DFT results

- Li₆TeO₆ in R3̄: DFT (PBE) average volume per atom 10.6 Å³ per atom; vs observed: volume 9.70 Å³/atom (diffraction)